Calculated properties

compound & space group & functional & result & experiment \\
\hline
GdSi & Pnma & r2SCAN & ε″ (interband, 3 eV) 13; ε″ (interband, 5 eV) 9.4 & - \\
K2CrF5 & Pnma & r²SCAN+U & dNN(Cr–F) 1.87 angstrom; dNN(K–F) 2.62 angstrom & - \\
TaCoRuCu & Pmmm & r2SCAN & DOS(EF) (with SOC) 0.41 per eV per atom; cohesive energy per atom with spin-orbit coupling (SOC) 5.66 eV/atom & - \\
Ca2Pd3CuAl4 & P-4m2 & r2SCAN & abs. cross section per particle volume (small sphere in water, 400–700 nm) 34 μm²/μm³; abs. cross section per particle volume (small sphere in water, 700–1350 nm) 2.7 μm²/μm³ & - \\
Ba2PdPt4Sn3 & P-4m2 & r2SCAN & real part of the dielectric function at 633 nm -2.2; imaginary part of the dielectric function at 633 nm 15 & - \\
YPd4Au5 & C2/m & r2SCAN & partial DOS of Y 4d states at EF per eV and Y atom 0.36; partial DOS of Pd 4d states at EF per eV and Pd atom 0.24; partial DOS of Au 5d states at EF per eV and Au atom 0.081 & - \\
VFe2Pd9 & P4/mmm & r2SCAN & magnetization 0.71 T; spin polarisation at the Fermi level -4 % & - \\
KVO2(SeO4)·3H2O & P21 & r2SCAN & band gap pressure coefficient 2.1 meV/GPa; calculated slope of Eg versus the natural logarithm of volume -0.06 eV; calculated slope of the minimum direct gap vs. ln(V/V0) -0.09 eV; incompressibility K 27.7 GPa & - \\
PdBi & P63/mmc & r2SCAN & free-carrier plasma energy without interband screening 7.04 eV; lowest of the three principal unscreened plasma energies 6.59 eV; lowest plasmon energy 10.99 eV; plasmonic figure of merit −ε′/ε″ at 633 nm 0.99; solar energy absorption of an opaque layer 26 %; luminous transmittance of a 10 nm thick film 29 % & - \\
YIrGaAl4 & P4/mmm & r2SCAN & maximum ρλ over the transport axes 38.6 ×10⁻¹⁶ Ω m² & - \\
Sr2Mg3AgSn4 & P-4m2 & r2SCAN & ε″ (interband, 3 eV) 19; ε″ (interband, 5 eV) 4.7 & - \\
BaPt2Zn3 & P6/mmm & r2SCAN & DOS at EF 0.33 per eV per atom & - \\
Ba6GaBr5 & C2/m & r²SCAN+rVV10 & average Bader volume per Ba atom 32.0 Å^3; average Bader volume per Ga atom 52.8 Å^3; average Bader volume per Br atom 40.4 Å^3 & - \\
KNa2InCl6 & R3 & r²SCAN + spin-orbit coupling & SOC-induced valence-band spin splitting 26 meV; valence-band spin-splitting constant 0.11 eV Å; magnitude of the conduction-band spin splitting 0.00 meV & - \\
ScAg2Zn & I-4m2 & r2SCAN & perceptual lightness L* 78; a* value 2; b* (CIELAB color) 11; chroma (C*ab) 11 & - \\
Ca3Al2Sn2 & Immm & r2SCAN & partial DOS of Ca 3d states at EF per eV and Ca atom 0.29; partial DOS of Al 3p states at EF per eV and Al atom 0.23; partial DOS of Sn 5s states at EF per eV and Sn atom 0.002; partial DOS of Sn 5p states at EF per eV and Sn atom 0.15 & - \\
Zn3Ga2Al & P63/mmc & r2SCAN & zinc 3d occupation number per atom 10; normalized first moment of the occupied Zn 3d projected density of states about EF -7.86 eV; gallium 4s occupation number per atom 1.3; normalized first moment of the occupied Ga 4s projected density of states about EF -5.95 eV; gallium 4p occupation number per atom 2.4; normalized first moment of the occupied Ga 4p projected density of states about EF -4.61 eV & - \\
C4H8F4MoN2O4Zn & P3121 & r²SCAN+rVV10 & average Bader volume per N atom 13.4 Å^3; average Bader volume per H atom 3.3 Å^3; average Bader volume per Zn atom 8.9 Å^3; average Bader volume per Mo atom 8.7 Å^3; average Bader volume per C atom 10.1 Å^3; average Bader volume per O atom 17.2 Å^3 & - \\
MgAg2ZnIn & P3m1 & r2SCAN & zz component of the Mg electric-field-gradient tensor in its principal axis system 2.56 ×10²¹ V/m²; magnesium electric field gradient (EFG) asymmetry parameter 0.00; Mg quadrupolar coupling constant CQ (absolute value) 12.3 MHz; highest ν_NQR(Mg) 3.70 MHz; zz component of the Zn electric-field-gradient tensor in its principal axis system -4.86 ×10²¹ V/m²; zinc electric field gradient (EFG) asymmetry parameter 0.00 & - \\
C12H12N2O2S2Zn & Fdd2 & r²SCAN+rVV10 & mean atomic volume 10 Å³ per atom & - \\
MoFeIr2 & I4/mmm & r2SCAN & abs. cross section per particle volume (small sphere in water, 400–700 nm) 7.1 μm²/μm³; abs. cross section per particle volume (small sphere in water, 700–1350 nm) 3.7 μm²/μm³ & - \\
CsAcGeO4 & P21/m & r2SCAN & mean atomic volume 21 Å³ per atom & - \\
Ti2Ni2SnSb & R3m & r2SCAN & tin 5p occupation number per atom 3.3; normalized first moment of the occupied Sn 5p projected density of states about EF -3.63 eV; antimony 5s occupation number per atom 1.6; normalized first moment of the occupied Sb 5s projected density of states about EF -11.16 eV; antimony 5p occupation number per atom 3.8; normalized first moment of the occupied Sb 5p projected density of states about EF -4.59 eV & - \\
BaPd(IO3)4 & P1 & r2SCAN & calculated direct gap Eg^dir 2.41 eV; calculated energy gap including spin-orbit interaction 2.29 eV & band gap 1.97 eV (UV-vis diffuse reflectance) \\